Computed values

Formula, Space group, Case, Method, Average volume per atom [Å3/atom], observed
ordered AlAs₀.₈Sb₀.₂, "I4̄, #82", uniaxial [001] strain of +2.25%, HSE06 hybrid DFT, 24.2, -
HgCd₂S₂Te, "Cm, #8", -, WC, 27.3, -
Ti₂N₂Se, "P6₃/mmc, #194", -, r2SCAN meta-GGA, 12.8, -
Al₅Co, "P3̄m1, #164", -, PET-OMat-S (machine-learned potential), 15.0, -
ZnCoSe2, P-4m2, -, DFT-LDA, 18.0, -
W₄Nb₂TaNi, "C2/m, #12", -, PET-OMat-S (machine-learned potential), 16.4, -
Ag₂PbBaTe₂F₂, "P4mm, #99", -, r2SCAN meta-GGA, 23.9, -
ordered CdSe₀.₁₂₅S₀.₃₇₅Te₀.₅, "Pm, #6", at 4 GPa, Stillinger-Weber (force field), 27.4, -
GaMo₄GeC₂, "P6̄m2, #187", uniaxial [0001] strain of -1.5%, GGA-PBEsol, 13.0, -
Fe₃N, "P6̄m2, #187", -, MACE-MPA-0 (machine-learned potential), 9.8, Fe3N (P6322): volume = 10.58 Å³/atom (diffraction)
Ba₂KO₆I, "R3̄, #148", uniaxial [112̄0] strain of +0.8%, HSE06 hybrid DFT, 16.4, -
UNaO₄, "R3̄m, #166", (0001) in-plane biaxial strain of +2.4%, HSE12s, 13.5, unstrained UNaO4 (R-3m): volume = 13.28 Å³/atom (diffraction)
SnTlSbBr₆, "P312, #149", (0001) in-plane biaxial strain of -2.4%, GGA-PBEsol, 36.6, -
LaCoNiGa5, C2, -, SevenNet-0 (machine-learned potential), 17.1, -
SnHfS₂Se₂, "Cm, #8", -, r2SCAN+D3(BJ), 24.6, -
SnMnTl₂Te₄, "I4̄2m, #121", -, MACE-MPA-0 (machine-learned potential), 34.3, "volume = 31.72 Å³/atom (175 K, diffraction)"